DFT results

compound  space group  experimental value  theory  bulk modulus K [GPa]
ThRh3Au2  P-3m1  -  r2SCAN  170
titanium platinum boride Ti5Pt2B8  Immm, #71  -  r2SCAN  246
actinium nickel nitride Ac2NiN  Cmcm, #63  -  r2SCAN  71
Li4HgCdSn2S8  P1  -  r²SCAN+rVV10  40
V9Ru3Au4 intermetallic  P4mm, #99  -  r2SCAN  189
Ni6IrCu intermetallic  P-6m2, #187  -  r2SCAN  227
HgCdF4  P4/mmm  -  r²SCAN+rVV10  114
Ba3Ag4 intermetallic  C2/m, #12  -  r²SCAN+rVV10  26
SrO  P63/mmc  SrO (Fm-3m): bulk modulus 88 GPa (ultrasonic pulse-echo)  r2SCAN  92
hafnium telluride Hf3Te2  I4/mmm, #139  -  r²SCAN+rVV10  56
Ru2Pt intermetallic  R-3m, #166  -  r2SCAN  310
magnesium heptaboride  Imma, #74  -  r2SCAN  190
cesium lanthanum iridium oxide Cs8LaIr7O24  R-3m, #166  -  r2SCAN  58
Na2BaLa2Ti4O13  I4/mmm  -  r2SCAN  140
LaSiAsO6  P312, #149  -  r2SCAN  180
Mn3Al intermetallic  I4/mmm, #139  -  r2SCAN  101
Ta2Te3Se  Cm, #8  -  r²SCAN+D4  39
Mg2TiO4  P2/c  Mg2TiO4 (alloy, Fd-3m): bulk modulus 175 GPa (synchrotron XRD in diamond-anvil cell to 14.9 GPa)  r2SCAN  159
BiBAsO3(BO3)  P2_13, #198  -  r2SCAN  58
rubidium scandium hafnium oxide Rb2Sc2HfO6  P6_3/mcm, #193  -  r2SCAN  87
Y3Cu5  Cmcm  -  r2SCAN  80
Rb2Zr4O3N3  P3m1, #156  -  r2SCAN  140
Ga15TcON15  Cm, #8  -  r2SCAN  188
La12Ru36Si23B  P-6m2, #187  -  r2SCAN  184